YRuRh2C (Cmmm), iridium on the rhodium site (IrRh), 1 of 12 replaced
functional: r2SCAN meta-GGA
average DOS within approximately ±0.4 eV of the Fermi level: 0.504 states/eV per atom

Cr6MnFe (P4/mmm), nickel on the iron site (NiFe), 1 of 4 replaced
functional: r2SCAN meta-GGA
remark: doubtful: the cells may be in different spin or electronic states, so their differences needn't come from the stated change
average DOS within approximately ±0.4 eV of the Fermi level: 0.509 states/eV per atom
spin polarisation of the electronic states near the Fermi level: 4.41 %
total spin magnetic moment of the cell: 8.047 Bohr magnetons

Ti2TaRu6Al3 (P-3m1), (10-10)-oriented surface, t_film = 11.1 Å
functional: DFT (PBEsol)
specific surface energy: 2.90 J/m^2

Y3Pt2AuZn3 (P-62m), (10-10)-oriented surface, t_film = 18.9 Å
functional: r2SCAN meta-GGA
average DOS within approximately ±0.2 eV of the Fermi level: 0.660 states/eV per atom

CrSi (P4/nmm), (110)-oriented surface, t_film = 10.6 Å
functional: r2SCAN meta-GGA
vacuum work function: 4.64 eV
observed: CrSi (P213): work function = 3.47 eV (298 K)

Pt7Cu2 (P-31m), nickel on the copper site (NiCu), 1 of 6 replaced
functional: DFT (PBEsol)
substitution energy: 0.28 eV

ordered In0.875Ga0.125P (Fmm2), lead on the indium site (PbIn) (site 1 of 3), 1 of 14 replaced
functional: AM05
theoretical widest band gap in the vicinity of the Fermi level: 0.201 eV
theoretical E_gap (HOMO-LUMO): 0.000 eV

Sc3Au2Cu (P4/mmm), (110) surface, 9.4 Å film
functional: HSE06 hybrid DFT
vacuum work function: 3.70 eV

ZrCoZn (P31m), ruthenium on the cobalt site (RuCo) (9-fold site), 1 of 9 replaced
functional: BEEF-vdW
average DOS within approximately ±0.4 eV of the Fermi level: 0.850 states/eV per atom

RuO3 (P6_322), sulfur on the oxygen site (SO), 1 of 18 replaced
functional: DFT (PBEsol)
substitution energy: 0.74 eV

Ga2Ge2O7 (C2/m), (010)-oriented surface, t_film = 12.8 Å
functional: DFT (PBEsol)
specific surface energy: 0.86 J/m^2

Hf2TiGe2 (P4/mbm)
functional: DFT (PBEsol)
V/N: 17.5 Å³ per atom

BaVNiAs2 (I-4m2), (100)-oriented surface, t_film = 7.9 Å
functional: DFT (PBEsol)
vacuum work function: 3.62 eV

Sc4CuC2Sb (P-6m2), neutral antimony on the copper site (SbCu), supercell of 32 atoms
functional: r2SCAN meta-GGA
average nearest-neighbor outward relaxation at the defect site: 0.101 angstrom
largest host-atom relaxation distance: 0.484 angstrom

Cu2ZnO4 (Fd-3m)
functional: DFT (PBEsol)
theoretical bandgap energy: 0.00 eV

AuAlS2 (R-3m)
functional: TASK
reciprocal of the direction-averaged inverse hole effective mass: 0.635 m_e

Fe2P-type MnFeP, neutral phosphorus monovacancy (VP) (next to 3 Fe and 6 Mn), supercell of 27 atoms
functional: r2SCAN meta-GGA
average DOS within approximately ±0.4 eV of the Fermi level: 0.292 states/eV per atom
spin polarisation of the electronic states near the Fermi level: -18.94 %
total spin magnetic moment of the cell: 42.71 Bohr magnetons
largest local spin magnetic moment μ_spin: 3.324 Bohr magnetons

CaSe2O5 (C2/c)
functional: DFT (PBEsol)
lowest Γ-point phonon frequency excluding acoustic modes (imaginary reported as negative): -52.22 cm^-1

BiSO (I4/mmm), (100)-oriented surface, t_film = 7.8 Å
functional: HSE06 hybrid DFT
theoretical bandgap energy: 1.66 eV

ZrPtPdIn (F-43m), (110)-oriented surface, t_film = 6.9 Å
functional: HSE06 hybrid DFT
average DOS within approximately ±0.2 eV of the Fermi level: 0.380 states/eV per atom

Pd2Cd (P-1)
functional: r²SCAN+D3(BJ)
average DOS within approximately ±0.4 eV of the Fermi level: 0.433 states/eV per atom

SrTaNO2 (Ima2)
functional: SOGGA11-X
theoretical bandgap energy: 3.50 eV
observed: SrTaNO2 (perovskite, I4/mcm): optical gap = 2.1 eV (powder, from absorption onset wavelength, diffuse reflectance)

Ba6IrPtAu2 (R3)
functional: TM
average DOS within approximately ±0.4 eV of the Fermi level: 0.671 states/eV per atom

wolframite-type MgWO4 (P2/c), S substituting for O (next to 1 W), 1 in 16
functional: r2SCAN meta-GGA
theoretical widest band gap in the vicinity of the Fermi level: 2.638 eV
theoretical E_gap (HOMO-LUMO): 2.638 eV
observed: undoped MgWO4 (wolframite, monoclinic, P2/c): band gap = 4.06 eV